r2SCAN gives a nanosheet of BiSbSe₃ (+2% biaxial strain in its plane) a ΔE vs. the undeformed cell of 6.356 meV per atom and an average in-plane stress (tensile positive) of 1.764 N/m.
PBE0@PBE gives Na5InSe2S2 (space group P21) a computed E_g of 3.37 eV.
rigid-ion Morse (force field) gives ordered Sn₀.₅Ge₀.₅O₂ (space group Pmn2₁) (+2% biaxial strain in the (010) plane) a cell volume per atom of 10.9 A^3/atom.
PET-OMat-S (machine-learned potential) gives TiCrSe₂ (space group P3̄m1) a cell volume per atom of 17.9 A^3/atom.
r2SCAN+rVV10 predicts that ScBiFe2O6 (space group R3) (remark: not the ground state) has an enthalpy of formation of -2.08 eV/atom.
RPBE gives NiFe2 (space group Fm-3m) a bulk modulus B_0 of 138 GPa. Experimentally, NiFe2 (alloy, Fm-3m) has a bulk modulus of 101.6 GPa (298 K, adiabatic).
r2SCAN+rVV10 gives TiMoAlC (space group P-3m1) (+3% biaxial strain in the (0001) plane) an electronic DOS in a window of about ±0.2 eV centered on the Fermi energy of 0.289 states/eV per atom, a ΔE vs. the undeformed cell of 23.92 meV per atom and a ⟨σ_∥⟩ (tension positive) of 9.355 GPa.
GLLB-SC predicts that Rb₂SBr₃I₃ (space group R3m) (+3% shear strain between [0001] and [1-100]) (remark: doubtful) has a direction-averaged hole mass m_h (harmonic mean) of 0.913 mₑ.
MACE-MPA-0 (machine-learned potential) predicts that LiFeN (space group P6₃mc) (-1.5% uniaxial strain along [0001]) (remark: doubtful: it relaxed to a cell whose proportions differ from the given one's by over 8%) has a ΔE vs. the undeformed cell of 0.745 meV per atom and a tension-positive uniaxial stress of -1.499 GPa.
PBEsol gives SnGe (space group R-3m) (+2% biaxial strain in the (0001) plane) an electronic DOS in a window of about ±0.2 eV centered on the Fermi energy of 0.195 states/eV per atom, a mean Fermi velocity ⟨v_F⟩ of 5.010 10⁵ m/s, a ΔE vs. the undeformed cell of 6.195 meV per atom and a ⟨σ_∥⟩ (tension positive) of 1.732 GPa.
GW (G0W0@LDA) gives GeZrO₄ (space group P4̄m2) a computed E_g^dir of 2.034 eV.
PBEsol predicts that Y2Se2HI (space group Pmm2) (+3% biaxial strain in the (010) plane) has an a-axis length of 3.876 angstrom, a lattice parameter b of 3.847 angstrom, a lattice parameter c of 9.862 angstrom, a density of 5.236 g/cm³, an average nearest-neighbor distance of 2.557 angstrom and a minimum distance from I to its nearest neighbors of 2.998 angstrom.